First-principles data

Pb2CGe (No. 160), N dopant on a C site (NC), x_N = 14.3%; PBEsol; DOS within ~0.4 eV of EF: 0.324 states/eV per atom
HfTiO4 (No. 13); MACE-MPA-0+D3(BJ) (machine-learned potential) (remark: doubtful: it relaxed to a cell whose proportions differ from the given one's by over 8%); formation energy from the elements: -3.50 eV/atom; vs experimental value: HfTiO4 (orthorhombic alpha-PbO2 type, disordered, Pbcn): formation enthalpy = -2034 kJ/mol (powder, 298 K, oxide-melt solution calorimetry with tabulated oxide enthalpies)
tetragonal PbTiO3 (P4mm); LDA; average volume per atom: 12.1 Å^3/atom; vs experimental value: volume = 12.62 Å³/atom (298 K, diffraction)
hcp Li (No. 194); rSCAN; average volume per atom: 21.2 Å^3/atom; vs experimental value: volume = 21.34 Å³/atom (78 K, diffraction)
orthorhombic InS (Pnnm), (001) surface, 7.9 Å film; PBEsol; ionization potential (IP): 5.56 eV
InGa3Te2Se2 (No. 156), Hg dopant on a Ga site (HgGa) (next to 1 Ga and 3 Se), 1/12 substitution; PET-OMat-S+D3(BJ) (machine-learned potential); energy of substitution: 0.80 eV
monoclinic NaOH, F dopant on an O site (FO), 1/8 substitution; PBE (remark: doubtful); M_tot per cell: 0.126 μ_B; largest on-site spin moment: 0.040 μ_B
CoSb3 (No. 204), neutral Co antisite on the Sb site (CoSb), 32-atom host supercell; PBE; M_tot per cell: 1.999 μ_B; largest on-site spin moment: 1.700 μ_B
GaAl2N3 (No. 156), Cd dopant on a Ga site (CdGa), 1/4 substitution; PBEsol0 (remark: doubtful); M_tot per cell: 1 μ_B
Ta2WNb3C3N3 (No. 157); rev-vdW-DF2; DOS within ~0.4 eV of EF: 0.358 states/eV per atom
Hg2Zn2S3Se (No. 156), Cd dopant on a Zn site (CdZn) (site 1 of 4), 1/12 substitution; PBE; a-axis lattice constant: 4.090 Å; unit-cell parameter c: 27.11 Å; average of the 4 shortest interatomic distances from the doping site: 2.621 Å; change in cell volume per atom: 0.993 %
Ga2AlAs3 (P3m1), (11-20) surface, 10.1 Å film; PBE+D3(BJ) (remark: doubtful: it includes the strain energy of another functional's geometry); surface energy γ: 0.87 J/m^2
PdZn, (101) film, about 9 Å thick, with Hg for the outermost Zn; RPBE; DOS within ~0.2 eV of EF: 0.300 states/eV per atom
Co2B(101) surface (No. 140), film thickness 8.0 Å; PBEsol; average nearest-neighbor distance ⟨dNN⟩: 2.047 Å; height difference between the highest and lowest nuclei in the film: 6.717 Å; minimum distance between any two atoms: 2.007 Å
L12 FeNi3 (Pm-3m); PBE; magnetic moment: 1.20 μB per atom; vs experimental value: saturation moment per atom = 1.2 μB (Cu3Au type, ordered, approximate)
BiSbSe3, nanosheet; PBE+D3(BJ); ionization potential (IP): 5.62 eV
HfSnS2Se2 (No. 156), As dopant on a Se site (AsSe) (next to 3 Sn), 1/8 substitution; r2SCAN+D3(BJ); a-axis lattice constant: 3.696 Å; unit-cell parameter c: 12.37 Å; average of the 3 shortest interatomic distances from the doping site: 2.710 Å; change in cell volume per atom: -0.110 %
SnGeO4 (No. 65); PBEsol; a-axis lattice constant: 6.451 Å; cell parameter along the b axis: 6.562 Å; unit-cell parameter c: 3.060 Å; crystallographic density Dx: 6.546 g/cc; average nearest-neighbor distance ⟨dNN⟩: 1.929 Å; average distance from Ge to its 6 nearest neighbors: 1.924 Å
WTiTe4, nanosheet; PBE; workfunction: 4.98 eV
Sn2CGe (No. 156), Sb dopant on a Ge site (SbGe), 1/9 substitution; r2SCAN; DOS within ~0.4 eV of EF: 0.227 states/eV per atom
CoNiGeSi (Pmc21); PBEsol; DOS within ~0.2 eV of EF: 0.346 states/eV per atom
FePt2Hg(110) surface (No. 123), film thickness 4.1 Å; r2SCAN; workfunction: 4.89 eV
rock-salt SnTe (Fm-3m), (110) surface, 9.1 Å film; HSE06; ionization potential (IP): 4.74 eV
Ga4TeSe3 (P3m1); PBE+D3 (remark: doubtful: it includes the strain energy of another functional's geometry); formation energy from the elements: -0.54 eV/atom
alpha-Ge, substitutional B impurity (BGe), 1/32 substitution; r2SCAN; energy of substitution: 0.91 eV
W3MoSSe7 (No. 156), Ta dopant on a W site (TaW) (site 3 of 3), 1/9 substitution; PBE+D3(BJ); energy of substitution: -0.61 eV
BaSrBi (Imm2), (010) surface, 10.6 Å film; PBE; surface energy γ: 0.37 J/m^2
beta-MoSi2(0001) surface, film thickness 11.0 Å; PW91 (remark: doubtful: it includes the strain energy of another functional's geometry); surface energy γ: 1.96 J/m^2
HfSi (No. 194); WC (remark: doubtful); DOS within ~0.2 eV of EF: 0.292 states/eV per atom; average band velocity magnitude at EF: 4.891 10⁵ m/s
β-NaFeO2-type ZnGeN2; MACE-MPA-0 (machine-learned potential); average volume per atom: 11.8 Å^3/atom; vs experimental value: volume = 11.40 Å³/atom (diffraction)
SrAl4 (I4/mmm), (100) surface, 6.6 Å film; PBEsol; surface energy γ: 0.95 J/m^2
AuAlC2N4 (No. 12), B dopant on a C site (BC), x_B = 16.7%; PBE (remark: doubtful); M_tot per cell: 0.134 μ_B; largest on-site spin moment: 0.018 μ_B